First-principles data

Q: What does PBE+D3(BJ) give for a Sb-on-Se substitution in TaNbSe2Te2 [P-6m2, no. 187] (1/8 substitution)?
A: The lattice constant a is 3.549 Å, the lattice constant c is 13.03 Å, the mean distance from the doped site to its 3 nearest neighbours is 2.805 Å and the change in volume per atom is 1.752 %.

Q: What does DFT-PBE give for B1 KF?
A: The lattice constant a is 5.421 Å, the density is 2.422 g/cm³, the mean distance to the nearest neighbour is 2.711 Å and the shortest distance between two atoms is 2.711 Å.
Experimentally, it has a = 5.347 Å (298 K) and a density of 2.48 g/cm³ (carobbiite).

Task: estimate the DFT-PBEsol result for a (001)-cut slab of FeB (thickness ≈ 7 Å).
Answer: lattice constant a 2.839 Å, lattice constant b 7.397 Å, mean distance to the nearest neighbour 1.932 Å and height between the outermost atoms 5.833 Å

Task: estimate the r²SCAN+rVV10 result for a Cl-on-Te substitution (site 5 of 7) in WMo3SeTe7 [P3m1, no. 156] (1/28 substitution).
Answer: lattice constant a 3.494 Å, lattice constant c 28.15 Å, mean distance from the doped site to its 3 nearest neighbours 2.498 Å and change in volume per atom -0.789 %

Task: estimate the PBE+D3(BJ) result for a Cd-on-Hg substitution (1-fold site) in Hg2Ga2Se3Te [P3m1, no. 156] (with 12.5% cadmium).
Answer: lattice constant a 3.754 Å, lattice constant c 16.96 Å, mean distance from the doped site to its nearest neighbour 2.566 Å and change in volume per atom -0.099 %

Q: What does DFT-PBE give for CrFeB8 [P2/m, no. 10]?
A: The lattice constant a is 4.618 Å, the lattice constant b is 2.941 Å, the lattice constant c is 5.365 Å, the density is 4.428 g/cm³, the mean distance to the nearest neighbour is 1.778 Å and the β of the conventional cell is 90.30 °.

Task: estimate the DFT-r2SCAN result for GeSi3O8 [Cmmm].
Answer: lattice constant a 5.968 Å, lattice constant b 6.015 Å and lattice constant c 5.453 Å

Task: estimate the DFT-PBEsol result for L10 MgIn.
Answer: lattice constant a 3.204 Å, lattice constant c 4.368 Å, density 5.151 g/cm³, mean distance to the nearest neighbour 3.147 Å and shortest distance between two atoms 3.147 Å
In the lab, MgIn (P4/mmm) shows a = 4.58 Å (L1_0, face-centred tetragonal cell).

Task: estimate the DFT-PBEsol result for Sn on a lattice site (site 1 of 2) in R8 Ge (with 12.5% tin) (remark: doubtful: the cells may differ in a second way, such as a distortion that only some of them made, so their differences needn't come from the stated change).
Answer: lattice constant a 10.11 Å, lattice constant c 5.981 Å, mean distance from the doped site to its 4 nearest neighbours 2.673 Å and change in volume per atom 7.231 %

Task: estimate the DFT-PBEsol result for Ni3Sn [Pmmn].
Answer: lattice constant a 4.211 Å, lattice constant b 5.262 Å, lattice constant c 4.485 Å, density 9.853 g/cm³, mean distance to the nearest neighbour 2.523 Å and shortest distance between two atoms 2.502 Å

Q: What does DFT-PBE give for a N-on-C substitution (site 4 of 6) in TiSiC2 [P3m1, no. 156] (1/18 substitution)?
A: The lattice constant a is 3.191 Å, the lattice constant c is 16.00 Å, the mean distance from the doped site to its 4 nearest neighbours is 1.983 Å and the change in volume per atom is -0.450 %.

Task: estimate the DFT-PBE result for tetragonal SrZrO3 [I4/mcm].
Answer: lattice constant a 5.810 Å, lattice constant c 8.396 Å, density 5.317 g/cm³, mean distance to the nearest neighbour 2.208 Å and mean distance from Zr to its 6 nearest neighbours 2.105 Å
As measured, it has a = 5.85, c = 8.295 Å (tetragonal, high-temperature form, above 900 C) and a density of 5.3 g/cm³ (tetragonal perovskite, 1173 K, theoretical density).

Task: estimate the DFT-PBE result for a Se-on-Cl substitution in CdSbS2Cl [Pnma, no. 62] (with 12.5% selenium).
Answer: lattice constant a 9.657 Å, lattice constant b 3.946 Å, lattice constant c 12.91 Å, mean distance from the doped site to its 2 nearest neighbours 2.677 Å and change in volume per atom 0.153 %

Task: estimate the rev-vdW-DF2 result for a Ta-on-W substitution in WMoSe2S2 [P-6m2, no. 187] (1/4 substitution).
Answer: lattice constant a 3.259 Å, lattice constant c 12.56 Å, mean distance from the doped site to its 6 nearest neighbours 2.459 Å and change in volume per atom 0.284 %

Task: estimate the PBE+D3(BJ) result for a Cl-on-S substitution (site 3 of 4) in W2NbS4Se2 [Cm, no. 8] (with 8.33% chlorine).
Answer: lattice constant a 12.33 Å, lattice constant b 3.256 Å, lattice constant c 9.611 Å, mean distance from the doped site to its 3 nearest neighbours 2.500 Å and change in volume per atom 0.366 %

Q: What does DFT-PBEsol give for LaRu2P2 [I4/mmm, no. 139]?
A: The lattice constant a is 4.013 Å, the lattice constant c is 10.59 Å, the density is 7.848 g/cm³, the mean distance to the nearest neighbour is 2.494 Å and the shortest distance between two atoms is 2.317 Å.
In experiments on it, a = 4.025, c = 10.662 Å (ThCr2Si2-type tetragonal, powder X-ray diffraction).